| Formula | Symmetry | Case | Theory | Computed energy band gap [eV] | measured |
|---|---|---|---|---|---|
| GaAl5P6 | Pm | - | PBEsol | 1.4 | - |
| Ni3PdGeSi3 | Pm | - | LDA | 0.0 | - |
| GeSi3 | P-6m2 | -0.75% biaxial strain in the (11-20) plane | PBE | 0.2 | - |
| Y2GaAlN4 | P3m1 | - | PBE0@PBE | 3.2 | - |
| MgCd2Te3 | Imm2 | - | PBEsol | 1.2 | - |
| TaW6Mo | P2/m | +2% biaxial strain in the (001) plane | PBE+SOC | 0.0 | - |
| ZrSiO4 | F-43m | - | GW (G0W0@LDA) | 7.3 | ZrSiO4 (I41/amd): band gap 7.1 eV (estimate from synchrotron-excited luminescence spectra) |
| purple plague (AuAl2) | Fm-3m | -0.8% uniaxial strain along [001] | PBE | 0.0 | unstrained AuAl2 (Fm-3m): band gap 0 eV (a metal, no gap) |